[r2SCAN] SrGe2B2O8 in Pnma (remark: without LO-TO splitting): highest-frequency Γ mode without LO–TO splitting = 1116 cm^-1
[r2SCAN] Cs3Zn2PaO6 in P-3m1 (remark: has imaginary modes; without LO-TO splitting): highest-frequency Γ mode without LO–TO splitting = 748 cm^-1
[r²SCAN+U] AgCoF3 in R-3c (remark: without LO-TO splitting): highest-frequency Γ mode without LO–TO splitting = 502 cm^-1
[r2SCAN] monoclinic Cu2O(SeO3) (remark: without LO-TO splitting): highest-frequency Γ mode without LO–TO splitting = 802 cm^-1 [observed: Cu2O(SeO3) (cubic P2_13, P213): highest zone-centre phonon 831 cm⁻¹ (single crystal, 20 K, IR reflectance)]
[r2SCAN] anticotunnite Na2S (remark: without LO-TO splitting): highest-frequency Γ mode without LO–TO splitting = 261 cm^-1
[r2SCAN] Gd2O3 in R-3c (remark: without LO-TO splitting): highest-frequency Γ mode without LO–TO splitting = 568 cm^-1 [observed: Gd2O3 (Ia-3): highest zone-centre phonon 569 cm⁻¹ (powder, Raman)]
[PBEsol+U] SrRu2O6 in P-31m (remark: without LO-TO splitting): highest-frequency Γ mode without LO–TO splitting = 651 cm^-1 [observed: highest zone-centre phonon 632.5 cm⁻¹ (layered hexagonal, Ru honeycomb, powder, 300 K, polarized Raman)]
[r2SCAN] SrGeN2 in I-42d (remark: without LO-TO splitting): highest-frequency Γ mode without LO–TO splitting = 784 cm^-1
[r2SCAN] Bi2GaO5 in C2/c (remark: has imaginary modes; without LO-TO splitting): highest-frequency Γ mode without LO–TO splitting = 718 cm^-1
[r2SCAN] PtSn4 in Ccce (remark: without LO-TO splitting): highest-frequency Γ mode without LO–TO splitting = 152 cm^-1
[r2SCAN] Ca3MgO4 in Cmmm (remark: without LO-TO splitting): highest-frequency Γ mode without LO–TO splitting = 536 cm^-1
[r²SCAN+rVV10] MgAl2H8 in P-3m1 (remark: has imaginary modes; without LO-TO splitting): highest-frequency Γ mode without LO–TO splitting = 2123 cm^-1
[r2SCAN] AgIn(SeO4)2 in R-3 (remark: has imaginary modes; without LO-TO splitting): highest-frequency Γ mode without LO–TO splitting = 952 cm^-1
[r2SCAN] SiBPN4 in R3 (remark: without LO-TO splitting): highest-frequency Γ mode without LO–TO splitting = 1391 cm^-1
[r2SCAN] Cr23C6-type Co20Al3B6 (remark: without LO-TO splitting): highest-frequency Γ mode without LO–TO splitting = 586 cm^-1
[r2SCAN] WMn2B4 in Immm (remark: without LO-TO splitting): highest-frequency Γ mode without LO–TO splitting = 816 cm^-1
[r2SCAN] ScInTeO6 in P-31c (remark: without LO-TO splitting): highest-frequency Γ mode without LO–TO splitting = 730 cm^-1
[r²SCAN+U] Ba3TiTa2O9 in P-1 (remark: has imaginary modes; without LO-TO splitting): highest-frequency Γ mode without LO–TO splitting = 755 cm^-1
[r2SCAN] AgAsF6 in R-3 (remark: without LO-TO splitting): highest-frequency Γ mode without LO–TO splitting = 667 cm^-1
[r²SCAN+rVV10] BaLaAgS3 in Pnma (remark: without LO-TO splitting): highest-frequency Γ mode without LO–TO splitting = 278 cm^-1
[r²SCAN+rVV10] YBi3S6 in P21/m (remark: without LO-TO splitting): highest-frequency Γ mode without LO–TO splitting = 318 cm^-1
[r²SCAN+rVV10] AgCuIn2Se4 in I-42m (remark: without LO-TO splitting): highest-frequency Γ mode without LO–TO splitting = 215 cm^-1
[r2SCAN] Sr4Ta2O9 in P63/m (remark: without LO-TO splitting): highest-frequency Γ mode without LO–TO splitting = 814 cm^-1
[r²SCAN+U] Na2V(SO4)F3 in P-1 (remark: without LO-TO splitting): highest-frequency Γ mode without LO–TO splitting = 1228 cm^-1